* BiSeI in P21/m: r²SCAN+rVV10 in-plane effective electron mass m*e,∥ 0.20 m_e, m*_DOS (electrons) 0.33 m_e, electron effective density of states (Nc) at 300 K 4.8e+18 cm^-3, energy difference between the first and second conduction bands 0.70 eV, mh* 1.6 m_e, in-plane hole mass 1.5 m_e
* RbMn(CO3)2 in P-1: r²SCAN+U computed E_gap 1.54 eV
* Ti2Mo2C3 in C2/m: r2SCAN meta-GGA bulk modulus 238 GPa
* C40 NbSi2 in P6222: r2SCAN meta-GGA stiffness coefficient c11 367 GPa, stiffness coefficient c12 68.6 GPa, stiffness coefficient c13 82.1 GPa, stiffness coefficient c33 467 GPa, stiffness coefficient c44 144 GPa [experimental value: C11 380.2 GPa (single crystal, resonant ultrasound spectroscopy), C12 75.9 GPa (single crystal, resonant ultrasound spectroscopy), C13 88.3 GPa (single crystal, resonant ultrasound spectroscopy), C33 468 GPa (single crystal, resonant ultrasound spectroscopy), C44 145.3 GPa (single crystal, resonant ultrasound spectroscopy)]